Cr3IrN (Pm-3m): theory against experiment

### Lattice constant a
| source | value | notes |
|---|---|---|
| DFT (PBEsol) | 3.77 Å | calculated |
| expt. | 3.843 Å | - |